r²SCAN gives Pb₂Lu [I4/mmm] an energy of formation of -0.18 eV per atom.

r2SCAN+D4 gives P₂O₂F₄ [P2₁] a density of 2.35 g/cm³ and an energy above competing phases of 48 meV/atom.

r²SCAN predicts that CuHCl₂F [Pnma] has a density of 2.84 g/cm³, an energy above competing phases of 60 meV/atom and a cohesive energy of 2.99 eV/atom.

HSE predicts that NaGaH₄ (sodium tetrahydrogallate) [Cmcm] has a calculated least direct gap of 5.81 eV.

r2SCAN+rVV10 predicts that CsRh2Sb2 [I4/mmm] has a volume of 27.3 Å³ per atom.

r²SCAN gives CoCuF₆ [R3̄] a density of 4.31 g/cm³ and a cohesive energy of 3.65 eV/atom.

r²SCAN predicts that Pb₂Na₂CsCl₇ [I4/mmm] has a net moment of 0.00 μB per atom.

r²SCAN gives PaTh₃N [Pm3̄m] a shear modulus of 51 GPa and a Young's modulus of 130 GPa.

HSE predicts that NiBaO₂ [Cmcm] has a calculated least direct gap of 2.68 eV.

r2SCAN+U+rVV10 predicts that AgFeOBr2 [Pca21] has a density of 5.00 g/cm³, an energy above competing phases of 84 meV/atom and a states at Fermi level of 0.29 per eV per atom.

r²SCAN predicts that Ce₃La₂P₄Te [R3̄m] has an energy of formation of -1.82 eV per atom.

the RPA on formation and cohesion (on PBEsol's orbitals) gives CaSn [Cmcm] a cohesive energy by the RPA of 2.97 eV per atom.

HSE predicts that glaserite-type V₂YRb₃O₈ has a calculated least direct gap of 5.10 eV.

optB86b-vdW predicts that YNaBr₄ [I4₁/a] has a net moment of 0.00 μB per atom.

r2SCAN+U predicts that MoSr₂O₄ [I4/mmm] has a net moment of 0.00 μB per atom.

r²SCAN gives Heusler SnFeRu₂ a largest atomic moment of 3.35 μB, a magnetisation of 0.86 T, a size of the spin polarisation at Fermi level of 8 % and a lead of parallel spins over the best other order of 45 meV per magnetic atom. Experiment gives it an ordered moment of 3.16 μB (for Fe, at 15 K, by neutron diffraction, on a powder) and a saturation moment per atom of 0.825 μB (Heusler, 77 K, in a field of 7 kOe).

r²SCAN gives SnPtPrLi [P6₃mc] a density of 8.82 g/cm³, an energy above competing phases of 64 meV/atom and a states at Fermi level of 0.48 per eV per atom.

r2SCAN+U predicts that CrPdLiF₆ [P4₂nm] has a net moment of 0.11 μB per atom.

GGA-PBE gives MoNbTi₂ [Fm3̄m] a calculated band gap of 0.00 eV.

r²SCAN predicts that CrLi₃N₃ [C222₁] has a volume of 9.9 Å³ per atom.

r²SCAN gives GaO (gallium monoxide) [P2₁/m] a net moment of 0.00 μB per atom.

HSE predicts that BaZnF₄ (barium zinc fluoride) [I4₁/a] has a calculated least direct gap of 7.61 eV.

r2SCAN+rVV10 gives Nb₂Br₇F₃ [C2] an energy of formation of -1.70 eV per atom.

r²SCAN predicts that MgSrC₄ [R32] has a volume of 18.5 Å³ per atom.